DFT results

Li2Ti6O13 (space group C2/m) was studied in DFT-HSE06 (remark: without LO-TO splitting), where its highest-frequency Γ mode without LO–TO splitting equals 958 cm-1.
KBeAs (space group C2/m) was studied in DFT-r2SCAN (remark: without LO-TO splitting), where its highest-frequency Γ mode without LO–TO splitting equals 649 cm-1.
Within r2SCAN+rVV10, BiSnSe2Br (space group C2/m) (remark: without LO-TO splitting) is found to have a highest-frequency Γ mode without LO–TO splitting of 178 cm-1.
Na3ScF6 (sodium hexafluoroscandate) (space group Fm-3m) was studied in r2SCAN+rVV10 (remark: without LO-TO splitting), where its highest-frequency Γ mode without LO–TO splitting equals 578 cm-1.
Ba2CaBr6 (space group P-62m) was studied in DFT-r2SCAN (remark: without LO-TO splitting), where its highest-frequency Γ mode without LO–TO splitting equals 150 cm-1.
CaHgO2 (space group R-3m) was studied in DFT-HSE06 (remark: without LO-TO splitting), where its highest-frequency Γ mode without LO–TO splitting equals 679 cm-1.
PaO2Br (space group Cmcm) was studied in DFT-r2SCAN (remark: without LO-TO splitting), where its highest-frequency Γ mode without LO–TO splitting equals 584 cm-1.
Within DFT-r2SCAN, ScTiTaO6 (space group C2/m) (remark: without LO-TO splitting) is found to have a highest-frequency Γ mode without LO–TO splitting of 841 cm-1.
Within r2SCAN+rVV10, RbInAl2Te4 (space group I422) (remark: without LO-TO splitting) is found to have a highest-frequency Γ mode without LO–TO splitting of 340 cm-1.
Within DFT-r2SCAN, Rb2UTiO6 (space group R3m) (remark: without LO-TO splitting) is found to have a highest-frequency Γ mode without LO–TO splitting of 779 cm-1.
Within DFT-r2SCAN, Li6Zr4S11 (space group C2/m) (remark: without LO-TO splitting) is found to have a highest-frequency Γ mode without LO–TO splitting of 381 cm-1.
Within DFT-r2SCAN, VRuAs (space group F-43m) (remark: without LO-TO splitting) is found to have a highest-frequency Γ mode without LO–TO splitting of 259 cm-1.
K3Be4(P3O10)(PO4)2 (space group P21212) was studied in r2SCAN+rVV10 (remark: without LO-TO splitting), where its highest-frequency Γ mode without LO–TO splitting equals 1267 cm-1.
akimotoite (magnesium metasilicate) (space group R-3) was studied in DFT-r2SCAN (remark: without LO-TO splitting), where its highest-frequency Γ mode without LO–TO splitting equals 797 cm-1. In the lab, it shows a highest zone-centre phonon of 802 cm⁻¹ (powder, 293 K, Raman spectroscopy).
Within r2SCAN+rVV10, CdTe (cadmium(II) telluride) (space group P6422) (remark: without LO-TO splitting) is found to have a highest-frequency Γ mode without LO–TO splitting of 167 cm-1. When CdTe (F-43m) is measured, the highest zone-centre phonon is 141 cm⁻¹ (Raman scattering).
LiTlCdO3 (space group C2/m) was studied in DFT-r2SCAN (remark: without LO-TO splitting), where its highest-frequency Γ mode without LO–TO splitting equals 473 cm-1.